Computed values

compound & method & atomic volume [Å³ per atom] & measured \\
\hline
hcp zirconium & DFT-PBEsol & 22.5 & volume 23.28 Å³/atom (diffraction) \\